Tl₂Te₅ (space group I4/m, #87), (110) biaxial strain, ε∥ = +1.6%, ε⊥ = 0 | PET-OMat-S+D3(BJ) (machine-learned potential) | E(ε) − E(0): 2.835 meV/atom | mean in-plane stress σ∥ (positive = tensile): 0.799 GPa
YSc₂AlN₄ (space group Cm, #8) | GGA-PBEsol | volume: 11.4 Å3/atom
BaSr₂O₃ (space group P3̄m1, #164) | GW (G0W0 from PBE) | calculated lowest direct bandgap: 4.203 eV
ZrGe₂SiS₈ (space group Imm2, #44), under 4 GPa | r2SCAN meta-GGA | volume: 19.1 Å3/atom
Al5P4As (space group Imm2), -2% uniaxial strain along [100] | GGA-PBEsol | cell parameter a: 3.822 angstrom | unit cell dimension b: 19.50 angstrom | lattice parameter c: 5.562 angstrom | density: 2.674 g cm⁻³ | average nearest-neighbor distance ⟨dNN⟩: 2.369 angstrom | shortest As nearest-neighbour distance: 2.421 angstrom
MgLuIn₃Tl₃ (space group P4̄m2, #115), under biaxial strain of -0.5% in the (001) plane | GGA-PBE | near-Fermi-level density of states (DOS, window half-width ≈ 0.2 eV): 0.493 states/eV per atom | E(ε) − E(0): 0.227 meV/atom | mean in-plane stress σ∥ (positive = tensile): -0.273 GPa
cristobalite-type BPO4 (space group I-4), +1.5% biaxial strain in the (001) plane | MACE-MPA-0+D3(BJ) (machine-learned potential) | E(ε) − E(0): 1.041 meV/atom | mean in-plane stress σ∥ (positive = tensile): 1.054 GPa
diniobium nitride (space group P3̄m1, #164) | GGA-PBE | lowest optical-branch frequency at the BZ center (negative for an imaginary mode): 149.7 1/cm
ScInN2 (space group R-3m), -1.2% biaxial strain in the (0001) plane | GGA-PBEsol | (0001) out-of-plane strain: 0.688 %
Sn₂CSi (space group P2₁/m, #11) | r2SCAN meta-GGA | density: 5.410 g cm⁻³ | average nearest-neighbor distance ⟨dNN⟩: 2.068 angstrom | cell parameter a: 6.790 angstrom | unit cell dimension b: 3.878 angstrom | lattice parameter c: 6.841 angstrom | cell angle beta (conventional cell): 109.0 °
tetragonal perovskite SRO (space group I4/mcm, #140), under biaxial strain of +0.8% in the (001) plane | GGA-PBEsol | cell parameter a: 5.526 angstrom | lattice parameter c: 7.861 angstrom | density: 6.548 g cm⁻³ | average nearest-neighbor distance ⟨dNN⟩: 2.087 angstrom | shortest Sr nearest-neighbour distance: 2.535 angstrom | largest Sr–ligand distance in the first coordination shell: 3.031 angstrom [lab value: unstrained SrRuO3 (orthorhombic, Pnma): density 6.484 g/cm³]
PbGeP₂ (space group P3m1, #156), (0001) biaxial strain, ε∥ = -3.6%, ε⊥ = 0 | PBE0 (remark: doubtful: the step to a band edge, which was taken from another method's bands, may not hold here) | calculated lowest direct bandgap: 2.045 eV
Ti₃B₂Si (space group P6₃/mmc, #194), under biaxial strain of +0.8% in the (0001) plane | CHGNet 0.3.0 (machine-learned potential) | E(ε) − E(0): 0.584 meV/atom | mean in-plane stress σ∥ (positive = tensile): 0.860 GPa
MnLa₂Se₂Te₂, 2D slab | r2SCAN meta-GGA | net magnetization: 0.71 μB per atom
sodium lutetium sulfide (space group R3̄m, #166), +1.5% strain applied along the [11̄00] axis | GGA-PBEsol | lowest optical-branch frequency at the BZ center (negative for an imaginary mode): 118.7 1/cm
hcp Sc (space group P63/mmc) | revPBE | calculated band gap Eg: 0.00 eV [lab value: band gap 0 eV (a metal, no gap)]
BaSrTa2O6 (space group P4/mmm) | MACE-MPA-0 (machine-learned potential) | elastic stiffness coefficient c44: 51.79 GPa | VRH Poisson's ratio: 0.317 | longitudinal sound velocity vl (polycrystalline): 5.680 km s⁻¹ | shear sound speed (polycrystalline): 2.941 km s⁻¹ | Debye temperature derived from elastic moduli: 409.1 K
Li₂PtGa (space group F4̄3m, #216), (110) biaxial strain, ε∥ = +3%, ε⊥ = 0 | optB88-vdW | near-Fermi-level density of states (DOS, window half-width ≈ 0.2 eV): 0.354 states/eV per atom | ⟨vF⟩: 8.262 10⁵ m/s
elpasolite (dipotassium sodium hexafluoroaluminate) | HSE06@PBE | calculated band gap Eg: 9.41 eV
HfPtS₂Se₂ (space group P2/m, #10) | HSEsol | calculated band gap Eg: 1.01 eV
Ba₂GaTaO₆ (space group Fm3̄m, #225) | LAK | calculated lowest direct bandgap: 4.551 eV
WNbS₂Se₂ (space group P3m1, #156), under biaxial strain of +3% in the (0001) plane | optB88-vdW | near-Fermi-level density of states (DOS, window half-width ≈ 0.2 eV): 0.513 states/eV per atom
ZnPdO₂ (space group Pmna, #53), (010) biaxial strain, ε∥ = +2%, ε⊥ = 0 | HSE06@PBE | calculated lowest direct bandgap: 2.720 eV
LuScAl₂O₆ (space group P2₁/c, #14) | GGA-PBEsol | cell parameter a: 5.158 angstrom | unit cell dimension b: 5.173 angstrom | lattice parameter c: 9.652 angstrom | density: 5.576 g cm⁻³ | average nearest-neighbor distance ⟨dNN⟩: 1.848 angstrom | cell angle beta (conventional cell): 121.2 °